trigonal lanthanum lutetium oxide (LaLuO<sub>3</sub>) (P3m1) by MACE-MPA-0 (machine-learned potential) -> volume 15 Å³/atom
WMo2 (Fmmm) by EAM (force field) -> volume 16 Å³/atom
Al2AsP (P3m1), 1 + 1 superlattice by DFT (PBEsol) -> volume 22 Å³/atom
BaSrTi2O6 (P4/mmm), 1 + 1 superlattice by DFT (LDA) -> volume 12 Å³/atom
orthorhombic HfZr<sub>3</sub>C<sub>2</sub>N<sub>2</sub> (Pmm2), 2:2 superlattice by DFT (r2SCAN) -> volume 12 Å³/atom
CMoNTi2W (#25), superlattice, 2/2 stacking by DFT (PBE) -> volume 13 Å³/atom
Cd2SSe (P63mc) by PET-OMat-S (machine-learned potential) -> volume 28 Å³/atom
tetragonal IrPd (P4/mmm), 1:1 superlattice by PET-OMAD-S (machine-learned potential) -> volume 14 Å³/atom
N6NbTi2WZr2 (#156), superlattice, 1/1 stacking by DFT (PBEsol) -> volume 10 Å³/atom
rhombohedral LiAgTa<sub>2</sub>O<sub>6</sub> (R32), 1:1 superlattice by DFT (PBEsol) -> volume 11 Å³/atom
Fe4Co2AgAu (Pmmm), 2 + 2 superlattice by PET-OMat-S (machine-learned potential) -> volume 13 Å³/atom
CuPt-type In<sub>0.5</sub>Al<sub>0.5</sub>P by DFT (PBEsol) -> volume 23 Å³/atom
trigonal CdHgZn<sub>2</sub>S<sub>2</sub>Se<sub>2</sub> (P3m1), 1:1 superlattice by DFT (LDA) -> volume 23 Å³/atom
CsRbO2 (Pmmm), 2 + 2 superlattice by MACE-MPA-0+D3(BJ) (machine-learned potential) -> volume 25 Å³/atom
monoclinic NaLiSb<sub>2</sub>Se<sub>4</sub> (P2<sub>1</sub>/m), 2:2 superlattice by DFT (r2SCAN) -> volume 25 Å³/atom
trigonal PtSeTe (P3m1) by DFT (PBEsol) -> volume 22 Å³/atom
monoclinic Al<sub>2</sub>Ga<sub>2</sub>P<sub>3</sub>As (Pm), 2:2 superlattice by PET-OMat-S (machine-learned potential) -> volume 22 Å³/atom
orthorhombic HfCoNi (Imma), 1:1 superlattice by DFT (PBE) -> volume 14 Å³/atom
HgZnTeSe (R3m) by SevenNet-l3i5 (machine-learned potential) -> volume 30 Å³/atom
chalcopyrite silver aluminum selenide by PW91 -> volume 26 Å³/atom; vs observed: volume = 23.83 Å³/atom (diffraction)
orthorhombic Ga<sub>3</sub>PAsSb (Imm2) by DFT (r2SCAN) -> volume 24 Å³/atom
Ni2SnBi (P-6m2), 1 + 1 superlattice by MACE-MPA-0 (machine-learned potential) -> volume 19 Å³/atom
trigonal NbWAl<sub>10</sub> (P321), 2:2 superlattice by PET-MAD-S 1.6 (machine-learned potential) -> volume 16 Å³/atom
trigonal CoNi<sub>2</sub>Cu (P3m1) by PET-OMat-S (machine-learned potential) -> volume 11 Å³/atom
CoNiAsP (P3m1), 1 + 1 superlattice by SevenNet-0 (machine-learned potential) -> volume 13 Å³/atom
face-centered cubic palladium by vdW-DF -> volume 16 Å³/atom; vs observed: volume = 14.75 Å³/atom (diffraction)
hexagonal HfMoN<sub>2</sub> (P-6m2) by DFT (PBE) -> volume 11 Å³/atom
bcc tungsten by PBE+SOC -> volume 16 Å³/atom; vs observed: volume = 15.85 Å³/atom (298 K, diffraction)
trigonal Y<sub>2</sub>AlGaN<sub>4</sub> (P3m1), 1:1 superlattice by DFT (PBEsol) -> volume 14 Å³/atom
cubic InNb<sub>3</sub> (Pm-3n) by PET-MAD-S 1.6 (machine-learned potential) -> volume 19 Å³/atom; vs observed: volume = 18.64 Å³/atom (diffraction)
cubic MgInNb<sub>6</sub> (Pm-3), 1:1 superlattice by DFT (PBEsol) -> volume 18 Å³/atom
tetragonal BaSrZr<sub>2</sub>O<sub>6</sub> (P4/mmm), 1:1 superlattice by rigid-ion Morse (force field) -> volume 15 Å³/atom